Simulation summary

Crystal; Space group; System; Theory; Result; experiment
tetragonal AgCsO; No. 139; -; DFT (r2SCAN); volume 27.1 Å³/atom; volume = 26.96 Å³/atom (diffraction)
cubic Au₃Sb; No. 221; -; DFT (r2SCAN); "density 15.21 g/cm³; cohesive energy 3.08 eV/atom; states at Fermi level 0.308 per eV per atom"; -
rhombohedral RbF₃; No. 166; -; G0W0 from r2SCAN; "least direct gap by G0W0 from r2SCAN 7.47 eV; excess of the least direct gap over the band gap by G0W0 from r2SCAN 0.06 eV"; -
hexagonal Au₃Sr₇; No. 186; -; DFT (PBE); net magnetic moment 0.00 μB/atom; -
tetragonal Bi₂Na₃O₂F₅; No. 139; -; DFT (r2SCAN); net magnetic moment 0.00 μB/atom; -
cubic CsCl₄; No. 221; -; DFT (r2SCAN); volume 28.5 Å³/atom; -
monoclinic Mn₂CaCl₆; No. 12; -; r2SCAN+rVV10; net magnetic moment 0.00 μB/atom; -
Ti7F27; C2/m; -; r2SCAN+U; formation energy -3.59 eV/atom; -
Cu4SbTe3; Pmm2; -; DFT (r2SCAN); "density 6.72 g/cm³; cohesive energy 3.13 eV/atom; states at Fermi level 0.343 per eV per atom"; -
orthorhombic BeLi₂F₄; No. 55; -; DFT (r2SCAN); volume 8.0 Å³/atom; BeLi2F4 (R-3): volume = 10.82 Å³/atom (diffraction)
cubic SnNiCe; No. 216; -; DFT (PBE); net magnetic moment 0.00 μB/atom; -
orthorhombic V₂LaB₆; No. 71; -; DFT (PBE); bulk modulus 213 GPa; -
rhombohedral Sr₃Sc₃B₅O₁₅; No. 146; -; DD-r2SCANH with spin-orbit coupling; theoretical band gap 7.54 eV; -
tetragonal Na₃K₅S₄; No. 121; -; DFT (r2SCAN); theoretical least direct gap 2.89 eV; -
CaNi2Rh3; P6/mmm; -; DFT (PBE); volume 15.9 Å³/atom; -
trigonal Al₇Na₃P₈; No. 156; -; r2SCAN+rVV10; "density 2.21 g/cm³; cohesive energy 3.85 eV/atom"; -
triclinic NiO₃H₃; No. 1; -; r2SCAN+U+rVV10; formation energy -1.03 eV/atom; NiO3H3 (phase not stated): formation enthalpy = -163.2 kcal/mol (298 K)
perovskite RbMnF3; Pm-3m; start: HSE06; DFT (HSE06); band gap of the HSE06 run from which G0W0 starts 5.45 eV; -
rhombohedral WNbC; No. 160; -; DFT (r2SCAN); formation energy -0.21 eV/atom; -
CaPb2TeO6; C2/c; -; DFT (r2SCAN); "density 7.84 g/cm³; cohesive energy 4.43 eV/atom"; CaPb2TeO6 (monoclinic): density = 7.888 g/cm³ (X-ray density)
MnWO3F3; P1; -; r2SCAN+U; "density 5.48 g/cm³; energy above competing phases 18 meV/atom"; -
tetragonal Ti₅Te₄; No. 87; -; DFT (PBEsol); "density 6.70 g/cm³; states at Fermi level 0.75 per eV per atom"; -
TaPtSi; P4/nmm; -; DFT (PBE); "density 14.28 g/cm³; energy above competing phases 172 meV/atom; cohesive energy 6.61 eV/atom; states at Fermi level 0.47 per eV per atom"; -
triclinic VCoO₃; No. 2; -; r2SCAN+U; density 5.21 g/cm³; -